AuZn in No. 194
functional: PBE+SOC
calculated bandgap energy: 0.00 eV
experiment: AuZn (CsCl type, Pm-3m): band gap 0 eV (a metal, no gap)

AuIr₂Mn in No. 25
functional: PBEsol
remark: not the ground state
density of electronic states g(E) within roughly 0.2 eV on either side of the Fermi level: 0.971 states/eV per atom
Fermi velocity averaged over the Fermi surface: 2.695 10⁵ m/s
spin polarization ratio near the Fermi energy: 1.38 %
maximum site-projected spin moment: 3.334 μB

Cd₃SSeTe in No. 156
functional: r2SCAN
lowest zone-center optical phonon frequency (negative if imaginary): 20.26 1/cm

defect chalcopyrite Ga₂MnS₄, spins antiparallel between neighbouring (001) planes
functional: PBEsol
lattice parameter a: 5.362 Å
c lattice constant: 10.31 Å
ρ: 3.615 g/cm^3
average distance from each atom to its closest neighbor: 2.314 Å
experiment: Ga2MnS4 (I-4): a = 5.46 Å (single crystal, X-ray diffraction); Ga2MnS4 (α, C2/c): density 3.6 g/cm³ (X-ray density)

AgAlO₈Pt₃ in No. 160, +2% biaxial strain parallel to (0001), zero out-of-plane strain
functional: PBEsol
energy relative to the unstrained structure: 11.03 meV/atom
average in-plane normal stress (+ tensile, − compressive): 7.724 GPa

B₄Li₈MgO₁₂Sr in No. 10
functional: MACE-MPA-0 (machine-learned potential)
Voigt–Reuss–Hill shear modulus: 34.54 GPa
E_Hill: 89.99 GPa
Poisson's ratio (Hill): 0.302
speed of sound (longitudinal, polycrystalline): 6.972 km/s
aggregate shear-wave velocity VS: 3.711 km/s
θD from elastic constants: 568.2 K

ScBa2TaO6 in P4/mmm, P4/mmm order with 33% unlike pairs
functional: HSE06
calculated bandgap energy: 2.39 eV
experiment: ScBa2TaO6 (Fm-3m): band gap 4.66 eV (powder, diffuse reflectance)

AlAs₄GaIn₂ in No. 6, +1% isotropic strain within the (001) plane
functional: PBE
volume per atom: 26.9 A^3/atom

SnZnO2 in P4mm, at 4 GPa
functional: PBE+D3(BJ)
volume per atom: 14.2 A^3/atom

AlIn₃O₆ in No. 146, [11-20]–[0001] shear strain: +1.5%
functional: PBE
calculated Eg (direct): 1.659 eV

Cd₂HgTe₃ in No. 44
functional: B3PW91
calculated bandgap energy: 0.92 eV

AlCuOSe in No. 25
functional: PBE+D3(BJ)
Fermi velocity averaged over the Fermi surface: 3.726 10⁵ m/s

BCo₄Mo₆Ni₂ in No. 227
functional: PBE
ΔHf: -0.07 eV atom⁻¹

ZrSn2S3Se3 in P3m1, on the lattice of TiSn2S3Se3
functional: HSE06
remark: doubtful: the step to a band edge, which was taken from another method's bands, may not hold here
calculated bandgap energy: 0.60 eV

ScPO4 in I-4
functional: r2SCAN
calculated Eg (direct): 5.795 eV

FeMn₅Sn₂ in No. 38, +2.4% isotropic strain within the (010) plane
functional: PBE
lattice parameter a: 4.404 Å
b-axis lattice constant: 5.367 Å
c lattice constant: 9.642 Å
ρ: 8.276 g/cm^3
average distance from each atom to its closest neighbor: 2.513 Å
shortest Fe nearest-neighbour distance: 2.440 Å